First-principles data

According to LDA, a slab cut parallel to the (100) plane of CdK2SiTe4 (about 13 Å thick (on the ordered crystal's own axes), with Se for the outermost Te) has an electron affinity (EA) of 3.8 eV.
At the LDA level, a neutral Ge vacancy (site 9 of 10) in SnGe10Si [P3m1] (48-atom cell, from the pure elements) (remark: doubtful: it includes the strain energy of another functional's geometry) shows an E_form of 2.5 eV.
According to GGA-PBEsol, a neutral N monovacancy (VN) in Ca3GeN3 [#148] (28-atom cell) has a total magnetic moment per cell of 1 μ_B and a maximum atom-resolved spin moment of 0.032 μ_B.
According to GGA-PBEsol, the (100) surface of RbMgSb [P4/nmm] (21.8 Å film) has an ionization potential (IP) of 3.5 eV.
According to GGA-PBEsol, Ca5O6Zn(010) [#12] (14.9 Å film) has a calculated VBM–CBM gap of 2.1 eV.
As measured, MnRu2Sb (Fm-3m) has an ordered moment of 4.4 μB (for Mn, neutron diffraction). At the HSE level, Heusler MnRu2Sb shows a mean density of states in a window of roughly ±0.4 eV centred on EF of 0.374 states/eV per atom, a spin polarization P close to the Fermi level of 63.09 % and a maximum atom-resolved spin moment of 4.157 μ_B.
Experimentally, ZnGeAs2 (I-42d) has a volume of 22.40 Å³/atom (diffraction). According to vdW-DF3-opt2, chalcopyrite ZnGeAs2 [I-42d] has a volume per atom of 23 A^3/atom.
At the GW (G0W0@PBEsol) level, Hf3Ni4Si4Ti [#215] shows a calculated VBM–CBM gap of 1.1 eV.
At the HSE level, a Sb-for-Ge substitution (SbGe) (site 1 of 2) in Al2Ge2O7 [#11] (1 in 8) shows a calculated widest gap in the density of states around EF of 2.524 eV, a calculated HOMO-LUMO energy gap ΔEHL of 1.410 eV, a total magnetic moment per cell of 1 μ_B and a maximum atom-resolved spin moment of 0.203 μ_B.
According to r²SCAN, CuInSn [F-43m] has an a of 6.349 Å.
At the SevenNet-0 (machine-learned potential) level, a neutral N monovacancy (VN) (site 1 of 2) in N2OTaY [#26] (40-atom cell, from the pure elements) shows an E_form of 3.1 eV.
According to r²SCAN+D3(BJ), IK2O6Y [#225] has a volume per atom of 14 A^3/atom.
According to r²SCAN, B2Pt6Y [#162] has a mean density of states in a window of roughly ±0.4 eV centred on EF of 0.298 states/eV per atom.
At the r²SCAN level, NiRhRu4 [#156] shows a volume per atom of 13 A^3/atom.
At the LDA level, P substituting for N in InN [F-43m] (1 in 16) (remark: doubtful: it includes the strain energy of another functional's geometry) shows a substitutional energy of 0.9 eV.
According to SevenNet-0 (machine-learned potential), AgMg6Pt2 [#164] has a wavenumber of the lowest-lying optical phonon at the Brillouin zone centre (negative if imaginary) of 18.45 1/cm.
At the GGA-PBEsol level, an Ag-for-Ni substitution (AgNi) in Ir2NiZr [#123] (1 in 8) shows a mean density of states in a window of roughly ±0.4 eV centred on EF of 0.774 states/eV per atom.
At the GGA-PBEsol level, W substituting for Zr in ZrInSeS [R3m] (1 in 7) (remark: doubtful: the cells may differ in a second way, such as a distortion that only some of them made, so their differences needn't come from the stated change) shows a mean density of states in a window of roughly ±0.4 eV centred on EF of 0.402 states/eV per atom.
At the HSE level, a slab cut parallel to the (100) plane of GeMnNi4 (about 11 Å thick (on the ordered crystal's own axes), with Au for the outermost Ni) shows a mean density of states in a window of roughly ±0.2 eV centred on EF of 0.236 states/eV per atom, a spin polarization P close to the Fermi level of 8.04 % and a maximum atom-resolved spin moment of 4.110 μ_B.
At the r²SCAN level, a Se-for-S substitution (SeS) in BiRhS2 [#166] (1 in 14) shows an a of 3.546 Å, a c-axis lattice parameter of 24.28 Å, an average bond length at the dopant site (3 nearest neighbors) of 2.457 Å and a ΔV_atom/V_atom of 0.862 %.
According to r²SCAN, Pt4RhTa5(101) [#123] (11.1 Å film) has a work function φ of 4.6 eV.
At the HSE level, Al4AsIn2N5 [#156] shows a calculated HOMO-LUMO energy gap ΔEHL of 0.000 eV.
According to PBEsol+SOC, the (100) surface of Ni2MnGa [I4/mmm] (3.7 Å film) has a work function φ of 4.4 eV.
According to r²SCAN, a neutral As-on-P antisite (AsP) in ordered AlP0.5As0.5 [#115] (32-atom cell) has a calculated widest gap in the density of states around EF of 1.590 eV and a calculated HOMO-LUMO energy gap ΔEHL of 1.590 eV.
According to r²SCAN, the (010) surface of V3Al [Cmmm] (8.5 Å film) has a surface energy per unit area of 2.1 J m-2.
At the HSE level, a neutral Pd-on-Cu antisite (PdCu) (site 1 of 2) in Cu3Pd3Sn2 [#25] (32-atom cell, from the pure elements) (remark: doubtful: it includes the strain energy of another functional's geometry) shows an E_form of -0.8 eV.
According to TM, a neutral Co monovacancy (VCo) (next to 8 Co, 1 Mo and 3 Ta) in Co9MoTa2 [#164] (36-atom cell, from the pure elements) (remark: doubtful: it includes the strain energy of another functional's geometry) has an E_form of 2.4 eV.
At the rVV10 level, At2Pb [#186] shows a second-order elastic constant C13 of 12.98 GPa, a second-order elastic constant C33 of 26.02 GPa, a second-order elastic constant C44 of 8.14 GPa and a Poisson's ratio from the Hill-averaged bulk and shear moduli of 0.318.
At the r²SCAN level, the (001) face of GaO (gallium monoxide) [#92] (9.0 Å film) shows a surface energy per unit area of 1.8 J m-2.
According to SevenNet-0 (machine-learned potential), GaIn5P6(100) [#5] (12.3 Å film) has a surface energy per unit area of 0.5 J m-2.
According to GGA-PBEsol, Zn substituting for Mg in MgLaYAg [P4mm] (1 in 8) has a mean density of states in a window of roughly ±0.4 eV centred on EF of 0.974 states/eV per atom.
According to DD-PBE0, a neutral S monovacancy (VS) in Hg2S4Si [#82] (35-atom cell) has a calculated widest gap in the density of states around EF of 2.430 eV and a calculated HOMO-LUMO energy gap ΔEHL of 2.430 eV.